{"formula": "Cd2Hg2S3Se", "sg": "P3m1", "xc": "DFT (PBEsol)", "remark": "without LO-TO splitting", "top zone-centre optical mode [1/cm]": 286}
{"formula": "Al2NP", "sg": "P3m1", "xc": "MACE-MPA-0 (machine-learned potential)", "remark": "without LO-TO splitting", "top zone-centre optical mode [1/cm]": 642}
{"formula": "AsGaIn2Sb2", "sg": "Imm2", "xc": "DFT (PBEsol)", "remark": "without LO-TO splitting", "top zone-centre optical mode [1/cm]": 220}
{"formula": "Fe3Pt", "sg": "P4/mmm", "xc": "DFT (PBEsol)", "remark": "without LO-TO splitting", "top zone-centre optical mode [1/cm]": 281}
{"formula": "platinum diselenide", "case": "two-dimensional (2D) nanosheet", "xc": "DFT (PBE)", "remark": "without LO-TO splitting", "top zone-centre optical mode [1/cm]": 228}
{"formula": "AlB2-type scandium diboride", "case": "under uniaxial strain of -1.5% in the [1-100] direction", "xc": "r2SCAN meta-GGA", "remark": "without LO-TO splitting", "top zone-centre optical mode [1/cm]": 794}
{"formula": "β-molybdenum digermanide", "sg": "I4/mmm", "xc": "CHGNet 0.3.0 (machine-learned potential)", "remark": "without LO-TO splitting", "top zone-centre optical mode [1/cm]": 178}
{"formula": "IrPd3Si4", "sg": "P4mm", "xc": "SevenNet-l3i5 (machine-learned potential)", "remark": "without LO-TO splitting", "top zone-centre optical mode [1/cm]": 384}
{"formula": "L10 AuCu", "sg": "P4/mmm", "xc": "r2SCAN meta-GGA", "remark": "without LO-TO splitting", "top zone-centre optical mode [1/cm]": 191}
{"formula": "CdZnTe2", "sg": "P-4m2", "case": "+1.6% uniaxial strain along [001]", "xc": "DFT (PBE)", "remark": "without LO-TO splitting", "top zone-centre optical mode [1/cm]": 162}
{"formula": "AuBiS2", "sg": "P3m1", "xc": "PET-OMAD-S (machine-learned potential)", "remark": "without LO-TO splitting", "top zone-centre optical mode [1/cm]": 271}
{"formula": "platinum diantimonide", "sg": "P-3m1", "xc": "PBE+D3(BJ)", "remark": "without LO-TO splitting", "top zone-centre optical mode [1/cm]": 153, "expt.": "PtSb2 (Pa-3): highest zone-centre phonon = 202 cm⁻¹ (single crystal, 295 K, far-infrared reflectivity)"}